Calculated properties

Within HISS, Cd1 Fr2 H4 in I4/mmm (+1.8% shear strain between [001] and [110]) is found to have a lowest zone-center optical phonon frequency (negative if imaginary) of -205.0 cm⁻¹.

Within r2SCAN+rVV10+SOC, Pb3Bi2Se6 in R-3m is found to have an average volume per atom of 28.8 Å³/atom.

Within PET-MAD-S 1.6 (machine-learned potential), ordered CdSe₀.₅S₀.₅ in P3m1 is found to have an average volume per atom of 27.0 Å³/atom.

Ni1 Sn1 in P6₃/mmc was studied in optB88-vdW, where its average volume per atom equals 17.5 Å³/atom. When Ni1 Sn1 (P63/mmc) is measured, the volume is 18.18 Å³/atom (diffraction).

Within DD-RSH-CAM, Br1 Te1 Y1 in Pmmn (+2% biaxial strain in the (001) plane) is found to have a calculated electronic band gap of 2.70 eV.

Cd4 Mg1 S2 Se3 in R3m (-4.5% uniaxial strain along [0001]) was studied in HSE06, where its average volume per atom equals 26.5 Å³/atom.

C1 Hf2 N2 Nb2 in Imm2 was studied in MACE-MPA-0 (machine-learned potential), where its bulk elastic modulus equals 250 GPa.

Hf1 La1 O6 Sb1 in P312 was studied in revTPSS (remark: doubtful: it includes the strain energy of another functional's geometry), where its formation energy from the elements equals -2.76 eV atom⁻¹.